Computed values

## P3-type NaVS₂, -1% uniaxial strain along [11-20]
DFT (PBEsol) results
remark: not the ground state
unit-cell parameter c: 19.86 Å
calculated density: 3.247 g/cm^3
mean nearest-neighbour (NN) spacing: 2.519 Å
shortest bond length from S to its first coordination sphere: 2.420 Å
largest S–ligand distance in the first coordination shell: 2.432 Å
average strain perpendicular to the loading direction: 0.557 %
experiment: unstrained NaVS2 (R3m): a = 3.346, c = 21.02 Å (diffraction)

## silver arsenate (space group R3c), -1% uniaxial strain along [11-20]
DFT (r2SCAN) results
unit-cell parameter c: 10.69 Å
calculated density: 6.631 g/cm^3
mean nearest-neighbour (NN) spacing: 1.919 Å
shortest bond length from As to its first coordination sphere: 1.697 Å
largest As–ligand distance in the first coordination shell: 1.716 Å
average strain perpendicular to the loading direction: 0.422 %
experiment: unstrained Ag3AsO4 (P-43n): density 6.66 g/cm³ (298 K)

## FeCo2Ga4 (space group I4/mmm), -1.2% biaxial strain in the (001) plane
DFT (PBEsol) results
remark: doubtful
unit-cell parameter c: 5.782 Å

## HgGa₄As₄S (space group R3m), +2.4% biaxial strain in the (10-10) plane
hybrid DFT (HSE06) results
unit-cell parameter c: 51.04 Å
calculated density: 5.572 g/cm^3
mean nearest-neighbour (NN) spacing: 2.451 Å
shortest bond length from Hg to its first coordination sphere: 2.594 Å
largest Hg–ligand distance in the first coordination shell: 2.644 Å
εzz (z normal to the (101̄0) plane): -1.419 %

## C₁₆H₆Cl₂N₄ (space group P2₁/c), at 1 GPa
r2SCAN+D3(BJ) results
remark: doubtful: the cell may not be fully relaxed
unit-cell parameter c: 8.845 Å

## Fe₂GaC (space group P6̄m2), -2% biaxial strain in the (10-10) plane
DFT (PBEsol) results
unit-cell parameter c: 11.55 Å
calculated density: 7.941 g/cm^3
mean nearest-neighbour (NN) spacing: 2.046 Å
shortest bond length from Ga to its first coordination sphere: 2.529 Å
largest Ga–ligand distance in the first coordination shell: 2.875 Å
εzz (z normal to the (101̄0) plane): 2.205 %

## CaRuPb₂O₆ (space group R3̄), +3% uniaxial strain along [1-100]
DFT (r2SCAN) results
unit-cell parameter c: 13.48 Å
calculated density: 7.772 g/cm^3
mean nearest-neighbour (NN) spacing: 2.069 Å
shortest bond length from O to its first coordination sphere: 1.918 Å
largest O–ligand distance in the first coordination shell: 1.943 Å
average strain perpendicular to the loading direction: -0.954 %

## HfCoGa₂ (space group Cmcm)
DFT (r2SCAN) results
remark: doubtful: two programs disagree under PBEsol
unit-cell parameter c: 6.352 Å

## TiNb₄C₄ (space group I4/m), +2% uniaxial strain along [110]
DFT (r2SCAN) results
unit-cell parameter c: 4.464 Å
calculated density: 6.943 g/cm^3
mean nearest-neighbour (NN) spacing: 2.100 Å
shortest bond length from C to its first coordination sphere: 2.081 Å
largest C–ligand distance in the first coordination shell: 2.366 Å
average strain perpendicular to the loading direction: -0.373 %

## KSmO2 (space group R-3m), +2.25% uniaxial strain along [11-20]
DFT (PBEsol) results
unit-cell parameter c: 18.32 Å
calculated density: 5.489 g/cm^3
mean nearest-neighbour (NN) spacing: 2.444 Å
shortest bond length from K to its first coordination sphere: 2.782 Å
largest K–ligand distance in the first coordination shell: 2.817 Å
average strain perpendicular to the loading direction: -0.568 %
experiment: unstrained KSmO2 (α-NaFeO2 type, R-3m): a = 3.55, c = 18.55 Å (X-ray powder diffraction), density 5.45 g/cm³ (X-ray density)

## shandite-type Co₃Sn₂S₂, -0.5% biaxial strain in the (10-10) plane
DFT (PBEsol) results
unit-cell parameter c: 12.91 Å
calculated density: 7.621 g/cm^3
mean nearest-neighbour (NN) spacing: 2.277 Å
shortest bond length from Sn to its first coordination sphere: 2.632 Å
largest Sn–ligand distance in the first coordination shell: 2.813 Å
εzz (z normal to the (101̄0) plane): 0.399 %
experiment: unstrained Co3Sn2S2 (rhombohedral shandite-type, R-3m): a = 5.359, c = 13.115 Å (10 K, hexagonal setting, neutron powder diffraction); unstrained Co3Sn2S2 (rhombohedral, R-3m): density 7.29 g/cm³ (123 K, calculated from X-ray cell)

## AgCuAu3Sn3 (space group P3m1), +1.5% biaxial strain in the (10-10) plane
DFT (r2SCAN) results
unit-cell parameter c: 11.12 Å
calculated density: 10.88 g/cm^3
mean nearest-neighbour (NN) spacing: 2.734 Å
shortest bond length from Ag to its first coordination sphere: 2.805 Å
largest Ag–ligand distance in the first coordination shell: 2.823 Å
εzz (z normal to the (101̄0) plane): -2.341 %

## Pd4In3 (space group R-3), +1.5% uniaxial strain along [1-100]
DFT (r2SCAN) results
unit-cell parameter c: 5.604 Å
calculated density: 10.63 g/cm^3
mean nearest-neighbour (NN) spacing: 2.740 Å
shortest bond length from Pd to its first coordination sphere: 2.726 Å
largest Pd–ligand distance in the first coordination shell: 3.608 Å
average strain perpendicular to the loading direction: -0.596 %

## VSn₄ (space group I4̄2m), -1% uniaxial strain along [100]
DFT (PBEsol) results
unit-cell parameter c: 6.483 Å
calculated density: 7.413 g/cm^3
mean nearest-neighbour (NN) spacing: 2.717 Å
shortest bond length from V to its first coordination sphere: 2.717 Å
largest V–ligand distance in the first coordination shell: 2.745 Å
average strain perpendicular to the loading direction: 0.341 %

## Ta2MnPd9 (space group I4/mmm), +1.2% uniaxial strain along [100]
DFT (r2SCAN) results
remark: not the ground state
unit-cell parameter c: 23.39 Å
calculated density: 12.54 g/cm^3
mean nearest-neighbour (NN) spacing: 2.750 Å
shortest bond length from Pd to its first coordination sphere: 2.739 Å
largest Pd–ligand distance in the first coordination shell: 2.829 Å
average strain perpendicular to the loading direction: -0.341 %

## N (space group Immm), at 6 GPa
HSE06+D3 results
remark: doubtful: two programs disagree under rev-vdW-DF2
unit-cell parameter c: 4.209 Å

## Pb₂ScO₃F (space group P4/nmm)
hybrid DFT (HSE06) results
remark: doubtful: two programs disagree under PBEsol
unit-cell parameter c: 13.09 Å
average first-shell bond length around the Pb site: 2.544 Å

## diniobium carbide (space group P3̄m1), +2.25% biaxial strain in the (10-10) plane
DFT (r2SCAN) results
unit-cell parameter c: 5.087 Å
calculated density: 7.562 g/cm^3
mean nearest-neighbour (NN) spacing: 2.182 Å
shortest bond length from C to its first coordination sphere: 2.182 Å
largest C–ligand distance in the first coordination shell: 2.224 Å
εzz (z normal to the (101̄0) plane): -1.737 %
experiment: unstrained Nb2C (Mo2C type, P-3m1): a = 3.122, c = 4.964 Å, density 7.85 g/cm³ (x-ray)

## Y2MnZrS6 (space group R3), -1.6% biaxial strain in the (10-10) plane
hybrid DFT (HSE06) results
unit-cell parameter c: 17.58 Å
calculated density: 3.793 g/cm^3
mean nearest-neighbour (NN) spacing: 2.554 Å
shortest bond length from Zr to its first coordination sphere: 2.509 Å
largest Zr–ligand distance in the first coordination shell: 2.611 Å
εzz (z normal to the (101̄0) plane): 1.666 %

## HfZr₄Zn₅ (space group P4/mmm), -1.6% uniaxial strain along [100]
DFT (r2SCAN) results
unit-cell parameter c: 16.69 Å
calculated density: 7.964 g/cm^3
mean nearest-neighbour (NN) spacing: 2.861 Å
shortest bond length from Zn to its first coordination sphere: 2.833 Å
largest Zn–ligand distance in the first coordination shell: 3.382 Å
average strain perpendicular to the loading direction: 0.637 %

## In₃AlAs₂Sb₂ (space group P4̄m2), +3.6% uniaxial strain along [100]
DFT (r2SCAN) results
unit-cell parameter c: 12.15 Å
calculated density: 5.208 g/cm^3
mean nearest-neighbour (NN) spacing: 2.673 Å
shortest bond length from In to its first coordination sphere: 2.675 Å
largest In–ligand distance in the first coordination shell: 2.817 Å
average strain perpendicular to the loading direction: -1.019 %

## ZnIn₂GeO₆ (space group P3̄m1)
rev-vdW-DF2 results
remark: doubtful
unit-cell parameter c: 14.12 Å

## niobium disulfide (space group R3̄m), -3% uniaxial strain along [11-20]
r2SCAN+D3(BJ) results
unit-cell parameter c: 18.21 Å
calculated density: 4.467 g/cm^3
mean nearest-neighbour (NN) spacing: 2.462 Å
shortest bond length from S to its first coordination sphere: 2.462 Å
largest S–ligand distance in the first coordination shell: 2.475 Å
average strain perpendicular to the loading direction: 0.620 %
experiment: unstrained NbS2 (phase not stated): density 4.4 g/cm³

## In6WO12 (space group R-3), +0.8% biaxial strain in the (10-10) plane
hybrid DFT (HSE06) results
unit-cell parameter c: 9.020 Å
calculated density: 7.499 g/cm^3
mean nearest-neighbour (NN) spacing: 2.018 Å
shortest bond length from In to its first coordination sphere: 2.067 Å
largest In–ligand distance in the first coordination shell: 2.306 Å
εzz (z normal to the (101̄0) plane): -0.832 %
experiment: unstrained In6WO12 (rhombohedral, R-3): a = 9.48, c = 8.941 Å (powder, X-ray diffraction)

## MoNi₄ (space group I4/m), +1% biaxial strain in the (110) plane
DFT (r2SCAN) results
unit-cell parameter c: 3.557 Å
calculated density: 9.592 g/cm^3
mean nearest-neighbour (NN) spacing: 2.506 Å
shortest bond length from Mo to its first coordination sphere: 2.518 Å
largest Mo–ligand distance in the first coordination shell: 2.552 Å
εzz (z normal to the (110) plane): -1.054 %
experiment: unstrained MoNi4 (D1a, I4/m): a = 5.73, c = 3.57 Å

## Sr2PdLiAs2 (space group P-6m2), -0.5% uniaxial strain along [010]
DFT (r2SCAN) results
unit-cell parameter c: 8.651 Å
calculated density: 5.151 g/cm^3
mean nearest-neighbour (NN) spacing: 2.765 Å
shortest bond length from As to its first coordination sphere: 2.505 Å
largest As–ligand distance in the first coordination shell: 2.513 Å
average strain perpendicular to the loading direction: 0.135 %

## Ti₄WCu₃ (space group P4/mmm), -3% biaxial strain in the (100) plane
DFT (r2SCAN) results
unit-cell parameter c: 11.78 Å
calculated density: 8.058 g/cm^3
mean nearest-neighbour (NN) spacing: 2.665 Å
shortest bond length from Cu to its first coordination sphere: 2.643 Å
largest Cu–ligand distance in the first coordination shell: 3.260 Å
εzz (z normal to the (100) plane): 4.102 %

## beta-cristobalite silica (space group I4̄2d), -1.2% biaxial strain in the (100) plane
hybrid DFT (HSE06) results
unit-cell parameter c: 7.248 Å
calculated density: 2.207 g/cm^3
mean nearest-neighbour (NN) spacing: 1.609 Å
shortest bond length from O to its first coordination sphere: 1.608 Å
largest O–ligand distance in the first coordination shell: 1.610 Å
εzz (z normal to the (100) plane): -0.364 %
experiment: unstrained SiO2 (phase not stated): density 2.65 g/cm³ (crystalline); unstrained SiO2 (β-cristobalite, I-42d): a = 5.07, c = 7.17 Å

## NbNi₈ (space group I4/mmm), -0.75% biaxial strain in the (100) plane
DFT (PBEsol) results
unit-cell parameter c: 3.516 Å
calculated density: 9.505 g/cm^3
mean nearest-neighbour (NN) spacing: 2.443 Å
shortest bond length from Nb to its first coordination sphere: 2.501 Å
largest Nb–ligand distance in the first coordination shell: 2.534 Å
εzz (z normal to the (100) plane): 0.630 %

## Zn6STe5 (space group P3m1), -3% biaxial strain in the (10-10) plane
hybrid DFT (HSE06) results
unit-cell parameter c: 20.33 Å
calculated density: 5.555 g/cm^3
mean nearest-neighbour (NN) spacing: 2.543 Å
shortest bond length from Zn to its first coordination sphere: 2.316 Å
largest Zn–ligand distance in the first coordination shell: 2.630 Å
εzz (z normal to the (101̄0) plane): 2.520 %

## Hf₂Ni₂Au (space group P4/mbm), -1% biaxial strain in the (100) plane
DFT (r2SCAN) results
unit-cell parameter c: 3.234 Å
calculated density: 14.24 g/cm^3
mean nearest-neighbour (NN) spacing: 2.556 Å
shortest bond length from Au to its first coordination sphere: 2.730 Å
largest Au–ligand distance in the first coordination shell: 3.234 Å
εzz (z normal to the (100) plane): 0.880 %

## FeGaAl (space group I4mm)
DFT (PBEsol) results
remark: doubtful
unit-cell parameter c: 8.325 Å